Computed values

- LuPtSi (space group Pnma): DFT-r2SCAN stiffness matrix element C44 94.9 GPa, stiffness matrix element C55 77.3 GPa, stiffness matrix element C66 54.2 GPa
- orthorhombic barium disilicate: DFT-r2SCAN rate of change of the band gap with pressure 64.2 meV/GPa, theoretical band-gap deformation potential dE_g/d ln V -3.65 eV, theoretical hydrostatic deformation potential of the lowest direct gap (dE/d ln V) -3.17 eV, B 56.9 GPa
- Ca2IrCuAl4 (space group Amm2): DFT-r2SCAN stiffness matrix element C44 40.2 GPa, stiffness matrix element C55 37.2 GPa, stiffness matrix element C66 77.7 GPa
- Na5AlO4 (space group Pmmn): r2SCAN shifted to the HSE06 gap RI at 589 nm (along a) 1.58, RI at 589 nm (along b) 1.60, refractive index nc at 589 nm 1.58
- BiFeO(AsO4) (space group P-1): r2SCAN+U abs(m_spin) on Fe (SOC) 3.43 μ_B
- MgPd5Al2 (space group Pbam): DFT-r2SCAN Mg–Pd nearest-neighbor distance 2.58 Å, Pd–Al nearest-neighbor distance 2.59 Å
- MgCr3O(PO4)3 (space group P2_1/m): r2SCAN+U total magnetic moment per atom 0.1 Bohr magnetons per atom
- Sr3Ni2Cu4P6 (space group Immm): DFT-r2SCAN magnitude of the Cu quadrupole coupling constant 9.85 MHz, highest ν_NQR(Cu) 5.02 MHz
- K2BiHgO4 (space group C2): r2SCAN shifted to the HSE06 gap long-wavelength refractive index 2.13, ion-clamped dielectric constant 4.55, real refractive index (589 nm) 2.71, optical birefringence (λ → ∞) 0.242, birefringence at 589 nm 0.621, threshold energy for direct absorption of 1 per micrometer 1.92 eV
- zavaritskite (bismuth oxyfluoride) (space group P4/nmm): r2SCAN shifted to the HSE06 gap refractive index perpendicular to the c axis at 589 nm 2.21, refractive index nc at 589 nm 2.12 [experiment: refractive index = 2.213 (zavaritskite, at 589 nm, in the basal plane), refractive index = 2.213 (zavaritskite, at 589 nm)]
- MoCo8 (space group I4/mmm): DFT-r2SCAN partial DOS of Mo 4d states at EF per eV and Mo atom 2.04, partial DOS of Co 3d states at EF per eV and Co atom 0.73
- Ca3Ru4Ge4 (space group I-43m): DFT-r2SCAN free-carrier plasma energy without interband screening 2.00 eV, lowest bulk plasmon energy 13.78 eV, solar absorptance at zero transmittance 48 %, T_lum (film thickness 10 nm) 38 %, ⟨ε2^inter⟩ (800–2500 nm) 37
- SrNi2Ga2 (space group Fddd): DFT-r2SCAN free-carrier plasma frequency 3.38 eV, square root of the mean-square Fermi velocity 3.97 ×10⁵ m/s, figure of merit ρ0λ 18.4 ×10⁻¹⁶ Ω m², plasma frequency along the direction where it is lowest 3.02 eV, largest intraband plasma frequency 3.77 eV, product of resistivity and electron mean free path along the most favourable axis 16.1 ×10⁻¹⁶ Ω m²
- Au2NbAl (space group P4/mmm): DFT-r2SCAN ΔHf -0.3 eV atom⁻¹
- Gd3MnAlS7 (space group P6_3): DFT-r2SCAN hole effective mass mh* in the (001) plane 7.0 m₀, c-axis hole mass mh,c 3.0 m₀
- RbCu3S2 (space group C2/m): DFT-r2SCAN electron effective mass perpendicular to the ab plane 0.28 m₀, electron effective mass along [010] 0.32 m₀, electron effective mass along a 0.33 m₀
- ScSeCl (space group P4_2/mmc): r2SCAN+rVV10 hole effective mass mh* in the (001) plane 0.80 m₀, c-axis hole mass mh,c 1.4 m₀
- vacancy-ordered double perovskite cesium hexaiodostannate: DFT-HSE06 theoretical energy gap 0.8 eV
- HfPt5 (space group Cmmm): DFT-r2SCAN theoretical band gap including spin-orbit coupling 0.00 eV
- SrNi3Zn2 (space group P6/mmm): DFT-r2SCAN imaginary part of the interband dielectric function at 0.5 eV 30, imaginary part of the interband dielectric function at 0.75 eV 37, imaginary part of the interband dielectric function at 1 eV 33, imaginary part of the interband dielectric function at 1.25 eV 37, imaginary part of the interband dielectric function at 1.5 eV 24, imaginary part of the interband dielectric function at 2 eV 12
- C22H18N4O2 (space group P-1): r2SCAN+rVV10 shifted to the HSE06 gap refractive index at 589 nm in a direction 18° from the b axis 1.70, RI at 589 nm (44° from the c axis) 2.00, RI at 589 nm (48° from the c axis) 2.23
- Ruddlesden-Popper distrontium iridium tetroxide: DFT-r2SCAN relative change in magnetic moment per unit volumetric strain, (dM/M)/(dV/V) 0.11, B 143 GPa [experiment: bulk modulus = 162 GPa (20 K, synchrotron powder XRD in a diamond anvil cell with helium)]
- K4Ru2OF10 (space group I4/mmm): DFT-r2SCAN K 3p orbital occupancy per atom 6.0, VBM-referenced center of mass of the occupied K 3p partial DOS -12.37 eV, Ru 4d orbital occupancy per atom 5.8, VBM-referenced center of mass of the occupied Ru 4d partial DOS -3.25 eV, O 2p orbital occupancy per atom 4.5, VBM-referenced center of mass of the occupied O 2p partial DOS -6.48 eV
- TlInGa2I8 (space group I-4m2): r2SCAN+rVV10 Ga–I nearest-neighbor distance 2.56 Å, In–I nearest-neighbor distance 3.46 Å, Tl–I nearest-neighbor distance 3.48 Å